Computed values

With GGA-PBEsol, we obtain for tetragonal Ba2 Te4 Zr1 in No. 139 a formation energy of -1.3 eV per atom.
Calculations on parascandolaite (KMgF$_{3}$) with GGA-PBEsol yield a B$_{0}$ of 73 GPa. Measurements on it find a bulk modulus of 75.6 GPa (perovskite, single crystal, 298 K, adiabatic, ultrasonic pulse).
Calculations on cubic Au1 Cd3 in No. 221 (+1.6% biaxial strain in the (001) plane) with GGA-PBEsol yield a mean atomic volume of 19 A^3/atom. When unstrained Au1 Cd3 (P63cm) is measured, the volume is 20.38 Å³/atom (diffraction).
With GGA-PBEsol, we obtain for tetragonal Hf1 O6 Pb2 Zr1 in No. 123 (at 6 GPa) a volume change of -3.138 %.
Calculations on tetragonal Mn2 Ni1 Zn1 in No. 123 with GGA-PBE yield a calculated electronic band gap of 0.0 eV.
With revPBE, we obtain for hexagonal Cd1 Pd1 in No. 187 (on the lattice of AgCd) an elastic stiffness c13 of 38.30 GPa, an elastic stiffness c33 of 94.93 GPa, an elastic stiffness c44 of 17.91 GPa, a ν (Hill average) of 0.341, a longitudinal wave speed c$_{L}$ in a polycrystal of 2.937 km/s and a polycrystalline shear wave velocity of 1.444 km/s.
Calculations on hexagonal Cd1 Hf1 Rb2 Se4 in No. 187 with PET-OMat-S (machine-learned potential) yield a frequency of the lowest Γ-point optical mode (negative values denote imaginary frequencies) of 21.80 1/cm.
Calculations on Na2CoFeF7 in Imma with PBE+U yield a net magnetic moment μ of 0.2 Bohr magnetons per atom. Experimentally, it has a saturation moment per atom of 0.109 μB (spontaneous moment, extrapolated to 0 K, magnetisation).